DFT (r2SCAN) gives B2 YRh (Pm-3m, cubic) an average volume per atom of 19.9 Å^3/atom. As measured, it has a volume of 19.77 Å³/atom (diffraction).

DFT (r2SCAN) gives YHf2Re6 (Cmcm, orthorhombic) an average volume per atom of 17.6 Å^3/atom.

DFT (r2SCAN) predicts that Ti4Cd4InB6 (P3m1, trigonal) has an average volume per atom of 13.6 Å^3/atom.

r2SCAN+rVV10 predicts that Mg3In6SnTe6I8 (P3m1, trigonal) has an average volume per atom of 35.9 Å^3/atom.

DFT (r2SCAN) predicts that Mg3Ga10Sn3P16 (P-43n) has an average volume per atom of 21.9 Å^3/atom.

r2SCAN+rVV10 predicts that SiS (silicon monosulfide) (Pnma, orthorhombic) (non-spin-polarized) has an average volume per atom of 19.3 Å^3/atom.

r2SCAN+rVV10 gives Li2VF6 (R-3, rhombohedral) an average volume per atom of 10.5 Å^3/atom.

DFT (r2SCAN) predicts that Cs2Rb6K6Si4Te3F24 (I4mm, tetragonal) has an average volume per atom of 22.4 Å^3/atom.